First-principles data

crystal  symmetry  case  observed  functional  remark  result
AcGaF<sub>6</sub>  R-3m, no. 166  -  -  r2SCAN+rVV10  -  density 6.75 g/cm³; energy above competing phases -4 meV/atom; cohesive energy 5.31 eV/atom
β-SeO2  Pmc21  -  -  G0W0 with the Bethe-Salpeter equation (from r2SCAN)  estimated for the indirect exciton, with the direct one at 5.04 eV  theoretical optical gap by G0W0 and the Bethe-Salpeter equation 4.79 eV
Ho<sub>3</sub>GaC  Pm-3m, no. 221  -  -  r²SCAN  4f moments left out  magnetic moment 0.00 μB per atom
SrMgIn3  I-4m2  -  -  r²SCAN  -  density 5.43 g/cm³; energy above competing phases -17 meV/atom; cohesive energy 2.58 eV/atom; states at Fermi level 0.23 per eV per atom
KSbTe<sub>2</sub>  P6<sub>3</sub>/mmc, no. 194  -  -  r2SCAN+rVV10  -  formation energy -0.60 eV per atom
AlGeTe<sub>3</sub>  P-3m1, no. 164  -  -  r2SCAN+D4  -  theoretical band gap 0.00 eV
LuAlC  Cmcm, no. 63  -  -  r²SCAN  -  formation energy -0.56 eV per atom
WMnP  Pnma, no. 62  -  -  r²SCAN  -  magnetic moment 0.00 μB per atom
KMnP  P4/nmm, no. 129  -  ordered moment = 3.96 μB (powder, for Mn, 12 K, neutron diffraction)  r²SCAN  -  largest atomic moment 3.91 μB; magnetisation 0.00 T; lead of parallel spins over the best other order -456 meV per magnetic atom
LiTi<sub>6</sub>Nb<sub>3</sub>O<sub>20</sub>  Cmm2, no. 35  -  -  HSE06  -  theoretical least direct gap 3.59 eV
Li2Al2SiS6  Fdd2  wavelength: 1064  -  crystal optics for second-harmonic generation (r2SCAN's bands, shifted to HSE06's gap)  -  walk-off of the best phase-matched direction at 1064 nm 1.1 degrees; birefringence at 1064 nm 0.064; shortest phase-matched harmonic 488 nm
CsKAu  Pnma  wavelength: 633, thickness: 10  -  r2SCAN, from the optical spectrum  -  plasma energy of the free electrons 2.13 eV